Computed values

- ScTiPd (P-62m): PET-OMat-S (machine-learned potential) elastic constant C44 39.56 GPa, Poisson's ratio (Hill average) 0.391, longitudinal speed of sound in a polycrystal 4.835 km/s, transverse speed of sound in a polycrystal 2.046 km/s, elastic Debye temperature 258.4 K
- Ag9 Ni1 Ta2 (#123), at the lattice parameters of Ta2Pt9Ni: SevenNet-0 (machine-learned potential) elastic constant C44 54.35 GPa, Poisson's ratio (Hill average) 0.419
- Au3 Ti4 (#139): MACE-MPA-0 (machine-learned potential) elastic constant C44 96.70 GPa, Poisson's ratio (Hill average) 0.323, longitudinal speed of sound in a polycrystal 4.521 km/s, transverse speed of sound in a polycrystal 2.313 km/s, elastic Debye temperature 300.3 K
- ordered Cd0.75Zn0.25S0.5Te0.5 (#156): Stillinger-Weber (force field) elastic constant C44 26.71 GPa, Poisson's ratio (Hill average) 0.281, longitudinal speed of sound in a polycrystal 4.092 km/s, transverse speed of sound in a polycrystal 2.258 km/s, elastic Debye temperature 247.3 K
- Be1 Mn1 O2 (#122), at the lattice parameters of BeCdO2: DFT (r2SCAN) elastic constant C44 91.65 GPa, largest spin moment on one atom 4.495 μB, Poisson's ratio (Hill average) 0.268, longitudinal speed of sound in a polycrystal 7.141 km/s, transverse speed of sound in a polycrystal 4.018 km/s, elastic Debye temperature 608.9 K
- Al4 Cu1 La2 Pd3 (#115): PET-OMAD-S (machine-learned potential) elastic constant C44 16.56 GPa, Poisson's ratio (Hill average) 0.460, longitudinal speed of sound in a polycrystal 3.955 km/s, transverse speed of sound in a polycrystal 1.082 km/s, elastic Debye temperature 137.6 K
- nickel monotelluride (#87): SevenNet-l3i5 (machine-learned potential) elastic constant C44 27.80 GPa, Poisson's ratio (Hill average) 0.387, longitudinal speed of sound in a polycrystal 3.621 km/s, transverse speed of sound in a polycrystal 1.556 km/s, elastic Debye temperature 193.6 K
- Cu1 In1 Pd2 (#123): MACE-MPA-0 (machine-learned potential) elastic constant C44 75.01 GPa, Poisson's ratio (Hill average) 0.324, longitudinal speed of sound in a polycrystal 4.377 km/s, transverse speed of sound in a polycrystal 2.234 km/s, elastic Debye temperature 297.2 K
- Pt5 Zn1 (#123): PET-OMat-S (machine-learned potential) elastic constant C44 74.09 GPa, Poisson's ratio (Hill average) 0.382, longitudinal speed of sound in a polycrystal 3.940 km/s, transverse speed of sound in a polycrystal 1.724 km/s, elastic Debye temperature 233.6 K
- Be1 Hg4 Se5 (#82): PET-OMat-S (machine-learned potential) elastic constant C44 26.24 GPa, Poisson's ratio (Hill average) 0.326, longitudinal speed of sound in a polycrystal 3.114 km/s, transverse speed of sound in a polycrystal 1.582 km/s, elastic Debye temperature 175.0 K
- Co3 Pd1 Pt2 (#156): SevenNet-l3i5 (machine-learned potential) elastic constant C44 16.14 GPa, Poisson's ratio (Hill average) 0.416, longitudinal speed of sound in a polycrystal 4.212 km/s, transverse speed of sound in a polycrystal 1.597 km/s, elastic Debye temperature 225.3 K
- Co2PtCu2 (R-3m): EAM (force field) elastic constant C44 41.20 GPa, Poisson's ratio (Hill average) 0.360, longitudinal speed of sound in a polycrystal 4.232 km/s, transverse speed of sound in a polycrystal 1.976 km/s, elastic Debye temperature 287.5 K
- Pb2AuO2I (R-3m): MACE-MPA-0 (machine-learned potential) elastic constant C44 3.55 GPa, Poisson's ratio (Hill average) 0.447, longitudinal speed of sound in a polycrystal 2.630 km/s, transverse speed of sound in a polycrystal 0.818 km/s, elastic Debye temperature 94.04 K
- Cu1 Ir3 Pt4 (#123): MACE-MPA-0 (machine-learned potential) elastic constant C44 129.4 GPa, Poisson's ratio (Hill average) 0.325, longitudinal speed of sound in a polycrystal 4.509 km/s, transverse speed of sound in a polycrystal 2.296 km/s, elastic Debye temperature 312.6 K
- Hg1 Ni2 Ta1 (#123): SevenNet-l3i5 (machine-learned potential) elastic constant C44 31.92 GPa, Poisson's ratio (Hill average) 0.394, longitudinal speed of sound in a polycrystal 3.572 km/s, transverse speed of sound in a polycrystal 1.493 km/s, elastic Debye temperature 202.4 K
- Au3 Cs1 Na2 Sb2 (#166): PET-OMat-S (machine-learned potential) elastic constant C44 16.89 GPa, Poisson's ratio (Hill average) 0.330, longitudinal speed of sound in a polycrystal 1.813 km/s, transverse speed of sound in a polycrystal 0.913 km/s, elastic Debye temperature 98.68 K
- Ge2 Mg1 Pd1 Ru1 (#119): MACE-MPA-0 (machine-learned potential) elastic constant C44 1.33 GPa, Poisson's ratio (Hill average) 0.460
- strontium dibromide (#166): PET-OMat-S+D3(BJ) (machine-learned potential) elastic constant C44 6.94 GPa, Poisson's ratio (Hill average) 0.294
- Ca1 Ge4 La1 Ru4 (#123): PET-OMat-S (machine-learned potential) elastic constant C44 49.59 GPa, Poisson's ratio (Hill average) 0.284, longitudinal speed of sound in a polycrystal 4.816 km/s, transverse speed of sound in a polycrystal 2.645 km/s, elastic Debye temperature 330.0 K
- Ge5 Se7 Sn2 (#166): PET-OMAD-S (machine-learned potential) elastic constant C44 51.31 GPa, Poisson's ratio (Hill average) 0.290, longitudinal speed of sound in a polycrystal 4.088 km/s, transverse speed of sound in a polycrystal 2.223 km/s, elastic Debye temperature 260.6 K
- Al1 C1 Nb2 (#194), at the lattice parameters of Zr2AlC: SevenNet-0 (machine-learned potential) elastic constant C44 19.37 GPa, Poisson's ratio (Hill average) 0.311, longitudinal speed of sound in a polycrystal 4.603 km/s, transverse speed of sound in a polycrystal 2.410 km/s, elastic Debye temperature 308.6 K [expt.: unstrained Al1 C1 Nb2 (211 MAX phase, P63/mmc): longitudinal speed of sound 7165 m/s, or 7.165 km/s, transverse speed of sound 4306 m/s; unstrained Al1 C1 Nb2 (P63/mmc): Poisson's ratio 0.21, Debye temperature 577 K (polycrystal, from elastic constants, ultrasonic speeds of sound)]
- MoNi7 (P-6m2): EAM (force field) elastic constant C44 42.07 GPa, Poisson's ratio (Hill average) 0.368, longitudinal speed of sound in a polycrystal 4.791 km/s, transverse speed of sound in a polycrystal 2.188 km/s, elastic Debye temperature 325.1 K
- Al1 Ni2 Ta1 (#123): PET-OMat-S (machine-learned potential) elastic constant C44 119.9 GPa, Poisson's ratio (Hill average) 0.315, longitudinal speed of sound in a polycrystal 5.229 km/s, transverse speed of sound in a polycrystal 2.715 km/s, elastic Debye temperature 383.6 K [expt.: Al1 Ni2 Ta1 (Fm-3m): Debye temperature 299 K (calorimetric, low-temperature specific heat)]
- Cd1 Na2 S4 Si1 (#121): PET-MAD-S 1.6 (machine-learned potential) elastic constant C44 3.55 GPa, Poisson's ratio (Hill average) 0.401
- cobalt(II) metaphosphate (#162): optPBE-vdW (remark: not the ground state) elastic constant C44 63.75 GPa, largest spin moment on one atom 2.649 μB, Poisson's ratio (Hill average) 0.265, longitudinal speed of sound in a polycrystal 8.466 km/s, transverse speed of sound in a polycrystal 4.789 km/s, elastic Debye temperature 764.8 K
- Au2 Ni1 Pd4 Pt1 (#139): EAM (force field) elastic constant C44 66.02 GPa, Poisson's ratio (Hill average) 0.377, longitudinal speed of sound in a polycrystal 4.050 km/s, transverse speed of sound in a polycrystal 1.801 km/s, elastic Debye temperature 246.1 K
- ordered TiFeCoAl0.5Ga0.5 (#115): MACE-MPA-0 (machine-learned potential) elastic constant C44 128.9 GPa, Poisson's ratio (Hill average) 0.266, longitudinal speed of sound in a polycrystal 6.758 km/s, transverse speed of sound in a polycrystal 3.814 km/s, elastic Debye temperature 547.0 K
- W2CoNiAl4 (P4mm): PET-OMat-S (machine-learned potential) elastic constant C44 103.8 GPa, Poisson's ratio (Hill average) 0.320, longitudinal speed of sound in a polycrystal 5.544 km/s, transverse speed of sound in a polycrystal 2.851 km/s, elastic Debye temperature 397.6 K
- Ba1 Bi1 Ni1 O6 (#149): SevenNet-0 (machine-learned potential) elastic constant C44 30.94 GPa, Poisson's ratio (Hill average) 0.339, longitudinal speed of sound in a polycrystal 4.492 km/s, transverse speed of sound in a polycrystal 2.218 km/s, elastic Debye temperature 295.0 K
- Mg2GeTe4 (I-42m): WC (remark: doubtful: the differences between the cells may be largely numerical noise or rounding) elastic constant C44 12.01 GPa
- Al1 Co2 Fe1 (#123): MACE-MPA-0 (machine-learned potential) elastic constant C44 140.7 GPa, Poisson's ratio (Hill average) 0.281, longitudinal speed of sound in a polycrystal 6.682 km/s, transverse speed of sound in a polycrystal 3.686 km/s, elastic Debye temperature 539.5 K
- Hf2 Mn1 (#139): PET-OMat-S (machine-learned potential) elastic constant C44 14.03 GPa, Poisson's ratio (Hill average) 0.392, longitudinal speed of sound in a polycrystal 3.460 km/s, transverse speed of sound in a polycrystal 1.461 km/s, elastic Debye temperature 187.8 K